Simulation summary

* orthorhombic cadmium stannate: BLYP enthalpy of formation -1.3 eV atom⁻¹
* IrCr3 (Pm-3n, no. 223): HSE06+D3 enthalpy of formation 0.1 eV atom⁻¹
* AgTlTe2 (I-4m2, no. 119): r2SCAN+D3 enthalpy of formation 0.0 eV atom⁻¹ [measured: formation enthalpy -62.1 kJ/mol (298 K, EMF)]
* rock-salt cesium fluoride: r2SCANh enthalpy of formation -2.9 eV atom⁻¹ [measured: formation enthalpy -553.4 kJ/mol (298.15 K, evaluated thermochemical data)]